Calculated properties

With r²SCAN, we obtain for the (210) face of TmCu4Ag [F-43m, #216] a specific surface energy of 1.68 J/m2.
Calculations on silver indium telluride [I-42d, #122] (temperature: 300) with Boltzmann equation in the hybrid HSE06 yield an orientationally averaged κph at T = 300 K from the BTE with HSE06 force constants of 2.36 W/m·K, a lattice contribution to the thermal conductivity at 300 K, minimized over direction (Boltzmann equation, HSE06 hybrid functional) of 2.35 W/m·K, a κL,max/κL,min at 300 K (HSE06, BTE) of 1.01 and a mean relative phonon linewidth at 300 K (BTE, HSE06) of 4.15 %. Experimentally, AgInTe2 (I-42d) has a thermal conductivity of 1.57 W/(m K) (polycrystal, 295 K, less the electrons' part, laser flash).
Calculations on Ga2TiO5 [Cmcm] with HSE yield a formation enthalpy of -2.39 eV per atom.
Calculations on Sr2MgReO6 [C2/m, #12] with r²SCAN yield a largest atomic magnetic moment of 0.47 Bohr magnetons, a Js of 0.10 T, a modulus of the electron spin polarization P(EF) of 100 % and an energy of the lowest non-ferromagnetic order relative to the ferromagnetic state of 25 meV per magnetic atom.